| Crystal | Symmetry | System | Method | Remark | Calculated band gap [eV] | experiment |
|---|---|---|---|---|---|---|
| GaAlO3 | R-3 | - | GW (G0W0@PBE) | - | 6.35 | GaAlO3 (alloy, R-3c): band gap 6.45 eV (film, XPS energy-loss onset) |
| Ge3Si5 | P3m1 | -0.5% equibiaxial strain in (0001) | GLLB-SC | - | 0.71 | - |
| BiNa3Se4 | I-43m | - | HSE06+D3(BJ) | - | 0.68 | - |
| GeSiC2 | P-6m2 | +0.75% equibiaxial strain in (0001) | PBE0@PBE | - | 2.67 | - |
| YAlO3 (yttrium orthoaluminate) | I4/mcm | at 2 GPa | WC | - | 3.63 | - |
| Hf6S10TeSe | - | sheet, +3% biaxial strain in its plane | hybrid DFT (HSE06) | - | 1.77 | - |
| HfZrGe2O8 | I-4 | -4.5% uniaxial strain along [001], other dimensions held | DFT (PBEsol) | - | 4.06 | - |
| Mo3S5Te | - | nanosheet, biaxial in-plane strain ε = +0.5% | DFT (PBEsol) | - | 1.63 | - |
| anti-Ruddlesden–Popper Ba4As2O | - | +0.8% equibiaxial strain in (100) | PBE+D3(BJ) | - | 0.61 | - |
| Mo4SSe7 | Cm | - | HSE06@PBE | doubtful: the step to a band edge, which was taken from another method's bands, may not hold here | 1.16 | - |
| BiNb2TaO10 | Amm2 | lattice parameters set to TaNb2VO10 values | DFT (r2SCAN) | - | 2.22 | - |
| HfSnS4 | P-4m2 | - | DFT (PBE) | - | 0.00 | - |
| Cr2N | P-31m | on the lattice of Ta2N | DFT (LDA) | - | 0.00 | unstrained Cr2N (Fe2N type, P63/mmc): band gap 0 eV (metallic, no gap) |
| B2 FeV | - | - | DFT (LDA) | - | 0.00 | - |
| Hf2CsP2 | I4/mmm | - | MS2 | - | 0.00 | - |
| CaAgAs | P63/mmc | on the lattice of SrAgAs | HSEsol | - | 0.00 | - |